First-principles data

Formula & Symmetry & Theory & Remark & Result & experiment \\
\hline
Bi2WO6 & P2/c & HSE06 hybrid DFT & - & V/N 14.0 Å³/atom & Bi2WO6 (Pca21): volume 13.53 Å³/atom (296 K, diffraction) \\
Cs₂HgPt₂Se₄ & Fmmm & r2SCAN meta-GGA & - & net spin moment 0.00 Bohr magnetons per atom & - \\
Nb₅PbSe₈ & C2/m & r2SCAN meta-GGA & - & D_calc 7.31 g/cc; signed distance to the hull of all other phases (positive above) 87 meV atom⁻¹; crystal binding energy relative to isolated atoms 4.84 eV/atom; electronic density of states at the Fermi level N(EF) 0.33 per eV per atom & - \\
A-site-ordered perovskite Cr₄LaMn₃O₁₂ & - & PBEsol+DMFT at 600 K, paramagnetic & - & maximum root-mean-square z component of the instantaneous local moment in DMFT 4.01 Bohr magnetons; largest long-time local moment (z component, paramagnetic DMFT) 3.9 Bohr magnetons; DMFT band gap in the paramagnetic phase 2.3 eV & - \\
Ba2(BO3)(NO3) & Pmm2 & r2SCAN meta-GGA & - & calculated energy gap 0.59 eV & - \\
F₂O₃Si₂ & I2₁3 & HSE06 hybrid DFT & - & calculated minimum direct energy gap 8.39 eV & - \\
AgF₅Mn₂ & Imm2 & a study of an altermagnet's splitting in HSE06 (with r2SCAN+U's k-mesh correction) & from a coarse k-mesh & HSE06-calculated average altermagnetic (AM) splitting of opposite-spin bands 0.020 eV & - \\
HHoO & F-43m & r2SCAN meta-GGA & - & V/N 11.9 Å³/atom & - \\